compound, space group, functional, result, experiment
Ba2CaMoO6, Fm-3m, r²SCAN+rVV10, crystallographic density Dx 5.76 g/cm^3; E_compound − E_competing phases -49 meV atom⁻¹; cohesive energy per atom 5.99 eV/atom, -
lithium niobate-type zinc metagermanate, -, r²SCAN, "κL anisotropy (max/min) at room temperature from the r²SCAN phonon BTE 1.06; lowest principal lattice thermal conductivity at room temperature from the phonon Boltzmann equation with r2SCAN force constants 10.24 W/(m·K); mean ratio of phonon line width to phonon frequency at room temperature (DFT-BTE, r2SCAN) 2.2 %; phonon thermal conductivity κph in the direction where it is highest, from the Boltzmann equation with r2SCAN at room temperature 10.90 W/(m·K); r2SCAN BTE mean free path Λ50 at 50% thermal conductivity accumulation at room temperature 60.3 nm; r2SCAN-BTE orientationally averaged lattice thermal conductivity at room temperature in the isotopically pure limit 10.65 W/(m·K)", -
Ag1 O1 Rb1, I4/mmm, r²SCAN, volume per atom 24.4 Å³ per atom, volume 23.74 Å³/atom (diffraction)
alpha-cesium lead iodide, -, r²SCAN, maximum eigenvalue of the hole effective-mass tensor 0.172 m0; vertical energy spacing from the valence band edge to the next band below 0.93 eV, -